Computed values

r2SCAN+D3(BJ)-ATM+SOC gives Cd5SSe4 (R3m) a volume per atom of 27.8 Å^3/atom.
AM05 gives Pd2 V1 (Immm) a near-Fermi-level density of states (DOS, window half-width ≈ 0.2 eV) of 0.820 states/eV per atom and an average Fermi velocity of 4.040 10⁵ m/s.
HSE06+D3(BJ) gives Sr3Bi2Se4Te2 (R-3m) a theoretical VBM–CBM gap of 1.07 eV.
GGA-PBEsol predicts that Zr2Ni2AlSb (I-42d) has a hole effective mass (harmonic mean over directions) of 0.626 m₀, a G_VRH of 79.57 GPa, an aggregate Young's modulus Y (VRH) of 199.6 GPa, an elastic stiffness coefficient c11 of 258.4 GPa, an elastic stiffness coefficient c12 of 75.65 GPa and an elastic stiffness coefficient c13 of 74.64 GPa.
HSE gives F3 Li1 (R-3m) (remark: doubtful: two programs disagree under PBEsol) a unit cell dimension a of 4.732 angstrom and a mean distance d_avg of the 14 nearest atoms from the Li site of 2.728 angstrom.
WC gives K2 S2 Se2 Sn1 Th1 (P2/m) (remark: doubtful: it includes the strain energy of another functional's geometry) a formation energy referenced to the P2/m phases of K2ThSnSe4 and K2ThSnS4 of 21.23 meV per atom.
GGA-PBEsol predicts that Ag1 Bi3 S6 (P-1) (+1.6% uniaxial strain along [010]) has a lowest zone-center optical phonon frequency (negative if imaginary) of 27.68 cm-1.
HISS gives ZrNbRuN3 (P6322) a volume per atom of 10.8 Å^3/atom.
DFT-LDA predicts that Ti3Ag5 (Amm2) (remark: doubtful: it includes the strain energy of another functional's geometry) has an enthalpy of mixing ΔH_mix with respect to pure P63/mmc titanium and P63/mmc silver of 66.25 meV per atom.
r²SCAN predicts that B2 Mg1 S1 Se3 (Cm) has a theoretical VBM–CBM gap of 1.73 eV.
HSE predicts that pyrite-type GeN2 (at 15 GPa) has a theoretical smallest direct gap of 5.055 eV.
SevenNet-0 (machine-learned potential) gives Ni1 Pt1 Sr1 (Imma) a bulk modulus of 98 GPa.
HSEsol gives Ba1 S3 Sn1 (C2/m) a theoretical smallest direct gap of 1.545 eV.
MACE-MPA-0 (machine-learned potential) gives In1 K1 O2 (P63/mmc) a lowest zone-center optical phonon frequency (negative if imaginary) of 47.80 cm-1.
HSE predicts that Li2AgSbS4 (I-42m) has a theoretical smallest direct gap of 2.600 eV.
GGA-PBEsol gives Co1 Ga1 Mn2 (F-43m) (+1.2% biaxial strain in the (001) plane) (remark: doubtful) a near-Fermi-level density of states (DOS, window half-width ≈ 0.2 eV) of 0.303 states/eV per atom, an average Fermi velocity of 1.729 10⁵ m/s, a spin polarization near the Fermi level of 77.92 %, a largest local spin magnetic moment μ_spin of 2.626 Bohr magnetons, a ΔE vs. the undeformed cell of 2.340 meV per atom and an average of the two in-plane principal stresses (tension taken as positive) of 2.765 GPa.
GGA-PBEsol gives Cd1 Sb4 Sn2 Zn1 (I-4) (at 4.5 GPa) (remark: without LO-TO splitting) an ω_max(Γ) of 220 cm-1.
rSCAN predicts that Sr2CAs2ClBr (Cm) has a hole effective mass (harmonic mean over directions) of 0.732 m₀.
Experimentally, unstrained O1 Ti1 (Fm-3m) has a volume of 9.11 Å³/atom (diffraction). GGA-PBEsol gives O1 Ti1 (P-62m) (-2.4% biaxial strain in the (10-10) plane) a volume per atom of 9.8 Å^3/atom.
Experiment gives B1 Ti1 (Pnma) a volume of 10.67 Å³/atom (diffraction). r²SCAN gives B1 Ti1 (I41/amd) a volume per atom of 10.6 Å^3/atom.
DFT-LDA gives Ag2 Si2 Y1 (Fmmm) a near-Fermi-level density of states (DOS, window half-width ≈ 0.4 eV) of 0.234 states/eV per atom.
r²SCAN gives Pt2 Rb4 S2 Se1 Te1 (Cm) (remark: without LO-TO splitting) an ω_max(Γ) of 307 cm-1.
evGW0@r2SCAN predicts that Al1 In3 P2 Sb2 (Pmm2) has a theoretical smallest direct gap of 0.777 eV.
GGA-PBEsol predicts that Ba3 N1 Sn1 (Pm-3m) has a volume per atom of 32.3 Å^3/atom.
DFT-LDA gives BaCaSn3O8 (Cm) an electron band mass of 0.35 m₀.
DFT-LDA predicts that Al1 Ga1 Sc1 Zn1 (Pmmm) has a lowest zone-center optical phonon frequency (negative if imaginary) of 123.2 cm-1.
GGA-PBEsol predicts that As1 C2 Sb1 Ta4 (P-6m2) has a theoretical VBM–CBM gap of 0.00 eV.
SCAN+rVV10 predicts that ZrSnS3Te (P3m1) has a volume per atom of 25.3 Å^3/atom.
GGA-PBEsol predicts that Ge5 Si1 Sn4 (Cm) has a near-Fermi-level density of states (DOS, window half-width ≈ 0.2 eV) of 0.044 states/eV per atom.
GGA-PBEsol gives BeCd3SeTe3 (Amm2) (remark: doubtful) a one-third of the trace of the high-frequency dielectric tensor of 8.313 and an orientationally averaged refractive index in the long-wavelength limit of 2.883.
GGA-PBEsol gives Ca4 Ni3 Ru1 Zn2 (Cm) a bulk modulus of 71 GPa.
r2SCANh gives F5 Sr1 Ti1 (C2/c) a magnetization M of 0.14 μ_B/atom.